GGA-PBEsol gives BaCuZn<sub>2</sub> (R3m, rhombohedral) a cell volume per atom of 22.8 Å3/atom. HSE predicts that Mg<sub>5</sub>RhZn (P4/mmm, tetragonal) has a cell volume per atom of 19.8 Å3/atom. SevenNet-l3i5 (machine-learned potential) gives Ti<sub>4</sub>Mo<sub>3</sub> (C2/m, monoclinic) (-1.5% (100) biaxial strain) a cell volume per atom of 15.9 Å3/atom. PET-OMAD-S (machine-learned potential) predicts that In<sub>2</sub>Ga<sub>2</sub>PSb<sub>3</sub> (P3m1, trigonal) (at a pressure of 4 GPa) has a cell volume per atom of 27.2 Å3/atom. r²SCAN gives Li2CdSn (F-43m) a cell volume per atom of 19.3 Å3/atom. PET-OMat-S+D3(BJ) (machine-learned potential) gives SnTiBr<sub>6</sub> (C2/m, monoclinic) a cell volume per atom of 30.7 Å3/atom. PBEsol+D3 gives carbon dioxide-III (at a pressure of 6 GPa) a cell volume per atom of 10.5 Å3/atom. As measured, CO2 (Pa-3) at ambient pressure has a volume of 14.82 Å³/atom (150 K, diffraction). GGA-PBEsol predicts that AgAlGeS<sub>4</sub> (I-4, tetragonal) (ε_[001] = -2%, uniaxial) has a cell volume per atom of 21.9 Å3/atom.